DFT (PBE) run on orthorhombic PdNiAlBi (space group Pmn21), (100)-oriented surface, 12.5 Å film finished: mean distance to the nearest neighbour = 2.543 Å, distance between the film's outermost nuclei = 10.80 Å, shortest distance between two atoms = 2.398 Å
DFT (PBEsol) run on hexagonal Rb3Sb, substitutional Sn impurity at the Sb site, 1 in 6 (remark: doubtful: the moment doesn't fit the electron count, so bands are partly filled on this k-mesh) finished: net spin moment of the cell = 1.249 μB, largest spin moment on one atom = 0.302 μB
DFT (PBEsol) run on Ga3AlN3P (space group Cm) finished: formation energy = -0.51 eV per atom
DFT (PBE) run on BaSr2O3 (space group P-3m1), (10-10) surface, 9.6 Å film (remark: doubtful: it includes the strain energy of another functional's geometry) finished: surface energy = 1.34 J/m²
r2SCAN meta-GGA run on monoclinic ordered ZrSnS2.5Se1.5 (space group Cm), neutral antisite Se on the Sn sublattice (next to 5 S and 1 Se), 24-atom cell, from the pure elements finished: formation energy = 2.24 eV
TPSS run on cubic perovskite SrTiO3, neutral Sr vacancy defect, 40-atom cell (remark: doubtful) finished: net spin moment of the cell = 0.000 μB
DFT (PBEsol) run on tetragonal Fe5Co2PtNi2 (space group P4mm), substitutional Au impurity at the Fe site (next to 4 Co, 4 Fe and 4 Ni), 5% Au finished: lattice constant a = 2.633 Å, lattice constant c = 16.73 Å, mean distance from the doped site to its 12 nearest neighbours = 2.584 Å, change in volume per atom = 1.271 %
SevenNet-l3i5 (machine-learned potential) run on orthorhombic ordered Mg0.5Zn0.5O (space group Pmn21), (100)-oriented surface, 9.8 Å film finished: surface energy = 1.10 J/m²
DFT-LDA run on tetragonal ordered Mg2Si0.5Ge0.5 (space group P4/mmm) finished: shear modulus (Hill average) = 48.51 GPa, Young's modulus (Hill average) = 114.2 GPa, energy of mixing from Mg2Si and Mg2Ge in the Fm-3m structure = -0.064 meV/atom, Poisson's ratio (Hill average) = 0.177, longitudinal speed of sound in a polycrystal = 6.882 km/s, transverse speed of sound in a polycrystal = 4.309 km/s
SevenNet-l3i5 (machine-learned potential) run on CuPt-ordered InAs0.5Sb0.5 (space group R3m), (11-20)-oriented surface, 6.7 Å film finished: surface energy = 0.34 J/m²
MACE-MPA-0 (machine-learned potential) run on Na2PtC2 (space group P-3m1), neutral Pt vacancy, 30-atom cell, from the pure elements finished: formation energy = 2.16 eV
HSE06 hybrid DFT run on columbite TiO2, (001)-oriented surface, 4.9 Å film finished: ionization potential = 8.01 eV [measured: TiO2 (P42/mnm): ionisation energy = 7.36 eV (single crystal, (001) face, photoelectron spectroscopy)]
DFT-LDA run on α-SnO (space group P4/nmm), 2D sheet, 2 layers finished: ionization potential = 4.80 eV [measured: SnO (P4/nmm): ionisation energy = 4.65 eV (film, p-type, measured in air, photoelectron spectroscopy in air)]
DFT (PBE) run on trigonal ZrTi2C3 (space group P-3m1), (10-10)-oriented surface, 5.5 Å film finished: mean distance to the nearest neighbour = 2.019 Å, distance between the film's outermost nuclei = 4.206 Å, shortest distance between two atoms = 1.985 Å
HSE06 hybrid DFT run on tetragonal BSbO4 (space group I-4), neutral interstitial Li, 24-atom cell (remark: doubtful) finished: calculated widest gap near the Fermi level = 1.482 eV
DFT (PBEsol) run on orthorhombic ordered W0.5Mo0.5N (space group Pmm2), substitutional Sb impurity at the W site, 25% Sb finished: density of states within about 0.4 eV of the Fermi level = 0.443 states/eV per atom